formula, space group, method, result, measured
lithium indium sulfide, R3̄m, r2SCAN+rVV10, volume 18.5 Å³ per atom, LiInS2 (Pna21): volume = 22.43 Å³/atom (diffraction)
copper aluminum sulfide, Pna2₁, HSE06, calculated band gap 3.36 eV, "CuAlS2 (chalcopyrite, I-42d): band gap = 3.49 eV (direct)"